According to phonons alone in r2SCAN, at 300 K, NbBeB (P63/mmc) has a r2SCAN electron mean free path at 300 K of 32.9 nm. At the r2SCAN with spin-orbit coupling level, PbP (R3m) shows a signed inversion gap at the r2SCAN level (positive if normal, negative if inverted) of 0.40 eV. At the PBE level, Sr3Tl2Ge (Cmcm) shows a volume of 34.6 Å3/atom. At the r2SCAN level, Na2NiRuAs2 (Ibam) shows a magnetization M of 0.00 Bohr magnetons per atom. According to r2SCAN, NaLi3PdH4 (I4mm) has a volume of 10.4 Å3/atom. According to r2SCAN, La2Si6O15 (R-3c) has a high-frequency dielectric constant ε_∞ of 2.77, a frequency of the softest optical mode at the Brillouin-zone center of 62 cm-1 and an ω_max(Γ) with LO–TO splitting of 1221 cm-1. According to r2SCAN, TlScTe3 (P21/c) has a formation enthalpy of -0.80 eV/atom. According to r2SCAN+rVV10, from the Fermi surface, Ca3GeN (Pnma) has a directionally averaged Drude plasma energy of 2.96 eV. At the r2SCAN+rVV10, averaged at 300 K level, SbSeI (Pnma) shows a direction-averaged hole mass of 1.214 mₑ. According to r2SCAN, Ba2CaUO6 (Fm-3m) has a volume of 16.5 Å3/atom. At the r2SCAN+rVV10 level, Rb2TlBiF6 (R3) shows a volume of 20.6 Å3/atom. According to r2SCAN, MnAl2 (I4/mmm) has a largest atomic magnetic moment of 3.00 μ_B, a saturation magnetisation μ_0M_s of 0.79 T, a spin polarization ratio at the Fermi energy (absolute value) of 16 % and an energy advantage of parallel spin alignment over the best alternative arrangement of 84 meV per magnetic atom. According to a calculation of effective masses (r2SCAN on HSE06+D3's structure, without spin-orbit coupling), HfGeTe4 (Cmc21) has a m_h* along the lightest direction of 0.31 mₑ, a hole effective mass in the heaviest direction of 0.87 mₑ, an energy separation between the highest and second-highest valence bands at the VBM k-point of 0.32 eV, a closest approach in energy of the next band to the lowest conduction band in the vicinity of the CBM of 0.00 eV and a smallest energy separation to the next band among states near the valence band maximum of 0.22 eV. At the r2SCAN level, RbNa2Nb3O9 (P3c1) shows a high-frequency dielectric constant ε_∞ of 4.88. According to r2SCAN, LiBF4 (Pna21) has a magnetization M of 0.00 Bohr magnetons per atom. According to PBEsol, fully quasi-harmonic, LiSi2P3 (Imm2) has a direction-averaged CLTE (PBEsol, full QHA, T = 300 K) of 4.5 ×10⁻⁶ K⁻¹. According to HSE06, Cs2SnF6 (P-3m1) has a calculated energy band gap of 8.00 eV. At the r2SCAN level, Li2PdBr6 (P-31m) shows a V_zz(Br) of 54.59 10²¹ V/m², a field-gradient asymmetry (V_xx − V_yy)/V_zz at the Br nucleus of 0.09, a pure quadrupole resonance frequency of Br-79 of 204.0 MHz and a quadrupole coupling constant (QCC) of bromine-79 of 407.5 MHz. According to linear response in PBEsol, ScTiAl6 (Fm-3m) has an electron-phonon coupling strength of 0.25. At the r2SCAN level, Heusler LiAg2In (Fm-3m) shows a volume of 17.7 Å3/atom. Experimentally, it has a volume of 17.72 Å³/atom (diffraction). At the r2SCAN+rVV10 level, SnGe2Te3 (P3m1) shows a crystal density of 6.23 g/cm³, a formation energy with respect to competing phases of 21 meV per atom and an atomisation energy per atom of 3.30 eV/atom. According to r2SCAN+rVV10, Tl3In3TeS2 (P31m) has a magnetization M of 0.00 Bohr magnetons per atom. At the r2SCAN+rVV10, from the optical spectrum level, PtBi2 (P31m) shows a Drude plasma energy ħω_p of 3.40 eV. At the r2SCAN level, Mg2Au2InGa (P-4m2) shows a magnetization M of 0.00 Bohr magnetons per atom.